crystal  space group  method  remark  result  experiment
Pt$_2$NI  P-4m2  PET-OMAD-S (machine-learned potential)  doubtful: it relaxed to a cell whose proportions differ from the given one's by over 8%  C$_{44}$ 4.10 GPa; Poisson's ratio from the Hill-averaged bulk and shear moduli 0.451  -
Ta  Im-3m  AM05  -  C$_{44}$ 77.25 GPa; Poisson's ratio from the Hill-averaged bulk and shear moduli 0.350; longitudinal wave speed c$_L$ in a polycrystal 4.238 km s⁻¹; v$_t$ (polycrystal) 2.038 km s⁻¹; Debye temperature from elastic wave velocities 262.2 K  C44 = 82.55 GPa (cubic, single crystal, 298 K), Poisson's ratio = 0.342 (bcc), longitudinal speed of sound = 4.15 km/s (ultrasonic), transverse speed of sound = 2036 m/s (293 K), Debye temperature = 230 K (bcc, calorimetric)
Au  -  RPBE  -  C$_{44}$ 22.68 GPa; Poisson's ratio from the Hill-averaged bulk and shear moduli 0.436; longitudinal wave speed c$_L$ in a polycrystal 2.842 km s⁻¹; v$_t$ (polycrystal) 0.957 km s⁻¹; Debye temperature from elastic wave velocities 122.6 K  C44 = 42 GPa (cubic, single crystal, 296.5 K), Poisson's ratio = 0.42, longitudinal speed of sound = 3240 m/s (293 K, hard drawn), transverse speed of sound = 1.2 km/s (approximate), Debye temperature = 165 K (low-temperature value)
CsBa2AsBr2  P-6m2  PET-OMAD-S+D3(BJ) (machine-learned potential)  -  C$_{44}$ 16.20 GPa  -
MoGeSi  I4mm  MACE-MPA-0 (machine-learned potential)  -  C$_{44}$ 127.5 GPa  -
Pt  -  r²SCAN  -  C$_{44}$ 62.77 GPa; Poisson's ratio from the Hill-averaged bulk and shear moduli 0.406; longitudinal wave speed c$_L$ in a polycrystal 4.055 km s⁻¹; v$_t$ (polycrystal) 1.612 km s⁻¹; Debye temperature from elastic wave velocities 218.9 K  C44 = 76.5 GPa (fcc), Poisson's ratio = 0.38 (polycrystal, 295 K), longitudinal speed of sound = 3.96 km/s (polycrystal, 293 K), transverse speed of sound = 1690 m/s (fcc), Debye temperature = 225 K
Ag$_2$Ba$_2$PSb  P-6m2  GGA-PBEsol  -  C$_{44}$ 28.30 GPa  -
V$_3$WAs$_4$  P-3m1  PET-MAD-S 1.6 (machine-learned potential)  -  C$_{44}$ 168.8 GPa  -
NiMn$_2$CoFe$_4$  R3m  MACE-MPA-0 (machine-learned potential)  -  C$_{44}$ 65.05 GPa  -
CSi$_9$  R3m  PET-MAD-S 1.6 (machine-learned potential)  -  C$_{44}$ 58.61 GPa; Poisson's ratio from the Hill-averaged bulk and shear moduli 0.246; Vickers hardness (empirical model) 9.136 GPa; longitudinal wave speed c$_L$ in a polycrystal 8.610 km s⁻¹; v$_t$ (polycrystal) 4.995 km s⁻¹; Debye temperature from elastic wave velocities 628.2 K  -
PdRuCu$_6$N$_2$  P4/mmm  SevenNet-l3i5 (machine-learned potential)  -  C$_{44}$ 43.54 GPa  -
Mg$_2$PBr  P3m1  PET-MAD-S 1.6 (machine-learned potential)  -  C$_{44}$ 10.22 GPa; Poisson's ratio from the Hill-averaged bulk and shear moduli 0.311; longitudinal wave speed c$_L$ in a polycrystal 5.245 km s⁻¹; v$_t$ (polycrystal) 2.746 km s⁻¹; Debye temperature from elastic wave velocities 322.2 K  -